At the r²SCAN level, Au12Sn3Sb (Pmm2) shows a theoretical band gap of 0.00 eV.

At the HSE06 level, a 2D sheet of WS₂ (tungsten disulfide) shows a theoretical band gap of 2.52 eV.

At the PBEsol level, trigonal GeSi₂ (P3m1) (under uniaxial strain of -1% in the [0001] direction) shows a theoretical band gap of 0.37 eV.

At the HSE06@PBE level, HfZrO4 (P21) (+1.6% biaxial strain in the (100) plane, other dimensions held) shows a theoretical band gap of 5.65 eV.

At the PW91 level, GeTi3O8 (Pmmm) shows a theoretical band gap of 1.20 eV.

According to RPBE, monoclinic Ti₃HfO₈ (Pm) (under biaxial strain of +2% in the (001) plane, other dimensions fixed) has a theoretical band gap of 2.76 eV.

According to LDA, cubic NaS (sodium disulfide) (Pm3̄m) (at 6 GPa) has a theoretical band gap of 0.00 eV.

At the HSE06@PBE level, monoclinic ZrHf₃Se₈ (P2/m) (+1.5% (100) biaxial strain) shows a theoretical band gap of 1.00 eV.

At the PBEsol level, tetragonal ZnCdMg₂O₄ (P4/mmm) (remark: doubtful: the gap is so narrow that the bands may be crossed or inverted) shows a theoretical band gap of 0.13 eV.

At the PBE level, tetragonal GaSc₃N₄ (I4/mmm) shows a theoretical band gap of 0.59 eV.

At the r2SCAN+rVV10 level, hexagonal SiC (silicon carbide) (P6̄m2) (+3.6% (0001) biaxial strain) shows a theoretical band gap of 1.69 eV. Measurements on unstrained SiC (phase not stated) find a band gap of 3.0 eV (298 K).

At the PBEsol0 level, 2H-zinc sulfide shows a theoretical band gap of 4.00 eV. As measured, ZnS (P63mc) has a band gap of 3.91 eV (2H, 2 K, gap at Gamma).

According to PBEsol, trigonal Cu₂Co₃ (P3̄m1) (under uniaxial strain of +2.4% in the [0001] direction) has a theoretical band gap of 0.00 eV.

At the LDA level, CoB (Pnma) (-1.6% biaxial strain in the (001) plane) shows a theoretical band gap of 0.00 eV. As measured, unstrained CoB (Pnma) has a band gap of 0 eV (a metal, no gap).

According to r²SCAN, Cu2In2S3Se (C2) (-0.5% uniaxial strain along [010]) has a theoretical band gap of 0.30 eV. When CuInSe0.5S1.5 (alloy, I-42d) is measured, the band gap is 1.33 eV (film, 295 K, optical transmission).

At the PBE0 level, rhombohedral ZrSiC₂ (R3m) (+1.5% (0001) biaxial strain) shows a theoretical band gap of 2.51 eV.

According to WC, tetragonal ScAlO₃ (scandium aluminate) (I4/mcm) (with the lattice vectors of YAlO₃) has a theoretical band gap of 2.42 eV.

At the LDA level, orthorhombic SbTaO₄ (Cmmm) shows a theoretical band gap of 0.79 eV. Experiment gives SbTaO4 (phase not stated) a band gap of 3.7 eV (powder).

At the PBE0@PBE level, monoclinic GeSn₃S₅Se₃ (Pm) (under biaxial strain of +1.6% in the (001) plane, other dimensions fixed) shows a theoretical band gap of 1.81 eV.

At the HSE06 level, trigonal Ge₂Sc₂Se₅ (P3̄m1) shows a theoretical band gap of 1.19 eV.

According to GFN1-xTB (tight binding), monoclinic Si₄C (C2/m) (at 3 GPa) has a theoretical band gap of 0.00 eV. Measurements on Si0.8C0.2 (alloy, amorphous) find a band gap of 2.0 eV (film, plasma-deposited from SiH4 and C2H4).

At the PBEsol+D3 level, MgSnO2 (P4mm) (at 2 GPa) shows a theoretical band gap of 1.37 eV.

According to r²SCAN, Zn4TeSSe2 (P3m1) (-1% biaxial strain in the (0001) plane) has a theoretical band gap of 0.83 eV.

At the r²SCAN level, antifluorite potassium telluride shows a theoretical band gap of 2.59 eV.

According to PBE, tetragonal NiAgSrAs₂ (I4̄m2) (under biaxial strain of +2% in the (001) plane, other dimensions fixed) has a theoretical band gap of 0.00 eV.

According to HSE06@PBE, rhombohedral AgLiCl₂ (R3̄m) (under uniaxial strain of +0.8% in the [11̄00] direction) has a theoretical band gap of 4.14 eV.

According to GW (G0W0 from PBE), α-quartz silica (P3₂21) (+2% (0001) biaxial strain) has a theoretical band gap of 8.61 eV. Experiment gives unstrained SiO2 (hexagonal, P3121) a band gap of 8.9 eV (direct).

According to PBE, InAl3O6 (R3) (on the lattice of GaAl3O6) has a theoretical band gap of 4.25 eV.

According to HSE06@PBE, ZnO (zinc oxide) (under biaxial strain of +1.5% in the (0001) plane, other dimensions fixed) has a theoretical band gap of 2.52 eV. Measurements on unstrained ZnO (P63mc) find a band gap of 3.44 eV (0 K, direct).

At the PBE level, tetragonal Mn₂Ca₂N (P4/mmm) (-0.5% (001) biaxial strain) shows a theoretical band gap of 0.00 eV.

At the LAK level, trigonal AlGaAs₂ (P3m1) shows a theoretical band gap of 1.61 eV.

According to PW91, orthorhombic MoWC₂ (Pmm2) (under uniaxial strain of -1.6% in the [010] direction) has a theoretical band gap of 0.00 eV. When unstrained MoWC2 (hexagonal, P-6m2) is measured, the band gap is 0 eV (a metal, no gap).